First-principles data

Hf1 Mn1 N4 Ti3 [P4/nmm, #129] was studied in DFT (r2SCAN), where its cell volume per atom equals 10.5 A^3/atom.
Ca1 K4 Te9 Ti4 [P3m1, #156] was studied in DFT (r2SCAN), where its cell volume per atom equals 31.0 A^3/atom.
Bi1 Ir1 Se5 Y1 [C2/m, #12] was studied in r²SCAN+rVV10, where its cell volume per atom equals 23.5 A^3/atom.
Within DFT (r2SCAN), BaMg2Sn [P4/nmm] is found to have a cell volume per atom of 30.7 A^3/atom.
Within DFT (r2SCAN), Ag1 In1 S2 [I4_1/amd, #141] is found to have a cell volume per atom of 20.1 A^3/atom. When Ag1 In1 S2 (R-3m) is measured, the volume is 19.76 Å³/atom (diffraction).
Sc2MoN [P21/m] was studied in DFT (r2SCAN), where its cell volume per atom equals 15.4 A^3/atom.
Cu2 O6 Ru1 Zr1 [C2/m, #12] was studied in DFT (r2SCAN), where its cell volume per atom equals 12.3 A^3/atom.
Within DFT (r2SCAN), N2 Nb5 [P-1, #2] is found to have a cell volume per atom of 14.2 A^3/atom.